Computed values

tetragonal NbSiAs (space group P4/nmm)
functional: MACE-MPA-0 (machine-learned potential)
E_f: -0.6 eV/atom

ScB5N6 (space group P-6m2)
functional: PET-OMAD-S (machine-learned potential)
remark: doubtful: it includes the strain energy of another functional's geometry
E_f: -0.2 eV/atom

orthorhombic SnHfSe4 (space group Cmmm)
functional: DFT-PBEsol
E_f: -0.7 eV/atom

tetragonal Bi2Se (space group I41/amd)
functional: DFT-PBEsol
E_f: -0.1 eV/atom

orthorhombic Zn2Ca3SrAs4 (space group Amm2)
functional: PBE+D3(BJ)
E_f: -0.8 eV/atom

trigonal MoVN2 (space group P-3m1)
functional: vdW-DF-cx
remark: doubtful: it includes the strain energy of another functional's geometry
E_f: -1.0 eV/atom

tetragonal AlFeLa2O6 (space group P4/mmm)
functional: DFT-r2SCAN
remark: doubtful: it includes the strain energy of another functional's geometry
E_f: -3.1 eV/atom

cubic NbTiLaCsO6 (space group F-43m)
functional: SevenNet-0 (machine-learned potential)
E_f: -2.7 eV/atom

L10 CuNi (space group P4/mmm)
functional: DFT-PBE
remark: doubtful: it includes the strain energy of another functional's geometry
E_f: 0.1 eV/atom

hexagonal MoP (space group P-6m2)
functional: DFT (LDA)
remark: doubtful: it includes the strain energy of another functional's geometry
E_f: -0.8 eV/atom

BiVSe4 (space group Cm)
functional: DFT-PBE
E_f: -0.3 eV/atom

rhombohedral NiPdSi4 (space group R-3m)
functional: DFT-PBE
E_f: -0.2 eV/atom

trigonal Sn6S5Se (space group P-3m1)
functional: DFT-PBEsol
E_f: -0.5 eV/atom

EuGe2-type CaSi2 (space group P-3m1)
functional: MACE-MPA-0 (machine-learned potential)
E_f: -0.4 eV/atom
experimental value: CaSi2 (6-layer polytype, R-3m): formation enthalpy -113.4 kJ/mol (powder, 298 K, Knudsen effusion mass spectrometry and microbalance)

Ga5InP2As4 (space group R3)
functional: DFT-PBEsol
E_f: -0.3 eV/atom

hexagonal PtCo (space group P63/mmc), FM spin arrangement
functional: DFT-PBEsol
E_f: 0.0 eV/atom
experimental value: PtCo (P4/mmm): formation enthalpy -26.8 kJ/mol (ordered)